Computed values

ordered AlSb$_{0.75}$P$_{0.25}$ (P$\bar{4}$3m) by DFT-PBEsol => calculated electronic band gap 0.83 eV
hexagonal Y2O2S (P-3m1), (11-20) surface, 5.7 Å film by DFT-PBE => calculated electronic band gap 2.03 eV; vs expt.: bulk Y2O2S (P-3m1): band gap 4.6 eV
Cd4ZnHgTe6 (Pm) by DFT-PBEsol => calculated electronic band gap 0.37 eV
Ca$_{2}$CuO$_{2}$Cl$_{2}$ (I4/mmm), (1 0 0) face, t$_{film}$ = 5.7 Å by DFT (LDA) => calculated electronic band gap 0.00 eV; vs expt.: bulk Ca2CuO2Cl2 (I4/mmm): band gap 2.0 eV (single crystal, 77 K, scanning tunnelling spectroscopy)
EuMg$_{2}$Bi$_{2}$ (P$\bar{3}$m1), (0001) face, t$_{film}$ = 7.6 Å by r2SCAN+D4 (remark: doubtful: so small a gap may close between the k-points) => calculated electronic band gap 0.09 eV; vs expt.: bulk EuMg2Bi2 (P-3m1): band gap 0.3 eV (powder, thermal gap from Arrhenius fit of intrinsic resistivity)
PbTi$_{3}$ (P6$_{3}$/mmc), (0001) face, t$_{film}$ = 4.7 Å by DFT (LDA) => calculated electronic band gap 0.00 eV
YHo3N4 (Pm-3m) by HSEsol => calculated electronic band gap 0.49 eV
BiSbTe$_{2}$Se (R3m), two-dimensional structure, 3-layer stack by LDA+SOC => calculated electronic band gap 0.00 eV
SrI$_{2}$ (Pnma), (1 0 0) face, t$_{film}$ = 18.9 Å by PBE+D4 => calculated electronic band gap 3.88 eV
GaS (R$\bar{3}$m), two-dimensional structure, 2-layer stack by HSE06@PBE => calculated electronic band gap 2.92 eV; vs expt.: GaS (3-layer polytype, R-3m): band gap 2.55 eV (film, room-temperature photoluminescence)
Al4P2S3 (P-6m2), (11-20) surface, 11.3 Å film by vdW-DF-cx => calculated electronic band gap 0.00 eV
Sr2PbO4-type Cd$_{2}$SnO$_{4}$ by HSE06@PBE => calculated electronic band gap 1.75 eV
ordered Mg$_{0.2}$Zn$_{0.8}$O (I4/mmm), (1 1 0) face, t$_{film}$ = 6.4 Å by DFT (r2SCAN) => calculated electronic band gap 1.66 eV; vs expt.: Mg0.2Zn0.8O (alloy, wurtzite, P63mc): optical gap 3.75 eV (film, 300 K, nominal composition, Mg fraction 0.1725 by EDX, Tauc plot of absorption)
SnO$_{2}$ (P4$_{2}$/nmc), (1 0 0) face, t$_{film}$ = 14.4 Å by hybrid DFT (HSE06) => calculated electronic band gap 1.65 eV; vs expt.: SnO2 (P42/mnm): band gap 3.7 eV (n-type)
ordered Mg$_{0.5}$Zn$_{0.5}$Cl$_{2}$ (C2/m) by DFT (LDA) => calculated electronic band gap 4.09 eV
TaRe (Cmmm) by DFT (LDA) => calculated electronic band gap 0.00 eV